DFT results

Compound  Space group  Functional  Enthalpy of formation [eV atom⁻¹]  experimental value
germanium dioxide  No. 205  r2SCAN+rVV10  -1.68  GeO2 (P3121): formation enthalpy -1.916 eV per atom (at 298 K, by fluorine reaction calorimetry)
PbDy2Te4  No. 10  HSE  -1.29  -
calcium sulfite  No. 62  r²SCAN  -2.27  CaSO3 (phase not stated): formation enthalpy -1156 kJ/mol (298 K)
HfSiAs  No. 129  r²SCAN  -0.75  -
Pb3Mg3(TeO6)(PO4)2  No. 150  r2SCANh  -2.20  -
Bi4AsSe7  No. 164  rev-vdW-DF2  -0.28  -
Mg2ZrO4  No. 12  r²SCAN  -3.21  -
Ba4InTaO8  No. 65  r²SCAN  -2.95  -
LaSbTe  No. 129  r2SCAN+rVV10  -1.49  -
AgGa2AsSe2  No. 119  r²SCAN  -0.49  -
CoPt3O6  Cmmm  r²SCAN  -0.76  -
antiperovskite La3SnC  -  r2SCAN+rVV10  -0.63  -